PET-OMat-S (machine-learned potential) gives Sr3Ni3Ga4 (R3m) an enthalpy of formation of -0.42 eV per atom.
DFT (PBEsol) gives YAu4 (C2/m) (remark: doubtful: it relaxed to a cell whose proportions differ from the given one's by over 8%) an enthalpy of formation of -0.61 eV per atom.
optB88-vdW predicts that In2AuAgTe8 (P-1, No. 2) (remark: doubtful: it includes the strain energy of another functional's geometry) has an enthalpy of formation of -0.15 eV per atom.
MS-B86bl gives MoWTaSi6 (I4mm, No. 107) (remark: doubtful: it includes the strain energy of another functional's geometry) an enthalpy of formation of -0.37 eV per atom.
optB88-vdW gives ordered Cs0.5Rb0.5K2OCl (P4/m, No. 83) an enthalpy of formation of -1.77 eV per atom.
Experiment gives V2O5 (Pmmn) a formation enthalpy of -1550 kJ/mol, or -2.295 eV/atom (298 K, Kubaschewski thermochemical tables). DFT (PBEsol) gives alpha-V2O5 (Pmmn, No. 59) (remark: doubtful: it includes the strain energy of another functional's geometry) an enthalpy of formation of -2.30 eV per atom.
PET-OMat-S (machine-learned potential) predicts that CdZn3Se3Te (Imm2) has an enthalpy of formation of -0.61 eV per atom.
DFT (PBEsol) predicts that Sn4Ir3 (R-3m, No. 166) has an enthalpy of formation of -0.23 eV per atom.
DFT (r2SCAN) gives Ga2Y4O (P2_1/m, No. 11) an enthalpy of formation of -1.36 eV per atom.
optB88-vdW gives In5HfLu2 (Cmmm, No. 65) (remark: doubtful: it includes the strain energy of another functional's geometry) an enthalpy of formation of -0.25 eV per atom.
revTPSS gives Al2Ni3Ru2Si3 (Amm2, No. 38) (remark: doubtful: it includes the strain energy of another functional's geometry) an enthalpy of formation of -0.65 eV per atom.
SCAN gives HfAgCuRb2Te4 (C222, No. 21) (remark: doubtful: it includes the strain energy of another functional's geometry) an enthalpy of formation of -0.83 eV per atom.
MS-PBEl predicts that ordered W0.5Mo0.5S2 (Pc, No. 7) (remark: doubtful: it includes the strain energy of another functional's geometry) has an enthalpy of formation of -0.74 eV per atom.
DFT (r2SCAN) predicts that HfSTe (P3m1, No. 156) (remark: doubtful: it includes the strain energy of another functional's geometry) has an enthalpy of formation of -1.39 eV per atom.
r²SCAN+D3(BJ)-ATM gives RuMo2TiN4 (P-3m1, No. 164) an enthalpy of formation of -0.60 eV per atom.
DFT (r2SCAN) predicts that SrS3 (Aea2, No. 41) has an enthalpy of formation of -1.22 eV per atom.
DFT (r2SCAN) predicts that SrSiBi2O8 (P-3, No. 147) has an enthalpy of formation of -1.60 eV per atom.
DFT (r2SCAN) predicts that ordered CdS0.5Se0.25Te0.25 (Amm2, No. 38) has an enthalpy of formation of -0.70 eV per atom.
rVV10 gives CdSn7O8 (Amm2) an enthalpy of formation of -1.37 eV per atom.
hybrid DFT (HSE06) predicts that ordered In0.6Ga0.4P0.8Sb0.2 (R3m, No. 160) (remark: doubtful: it includes the strain energy of another functional's geometry) has an enthalpy of formation of -0.28 eV per atom.
DFT (r2SCAN) gives Al2Ni2Y (I4/mmm, No. 139) an enthalpy of formation of -0.60 eV per atom.
DFT (r2SCAN) gives Sb4SeTe5 (Imm2) an enthalpy of formation of 0.04 eV per atom.
DFT (r2SCAN) predicts that Mg2CdZnSe4 (I-42m) has an enthalpy of formation of -1.13 eV per atom.
r²SCAN+rVV10 gives Sb2CrS6 (C2/m, No. 12) an enthalpy of formation of -0.50 eV per atom.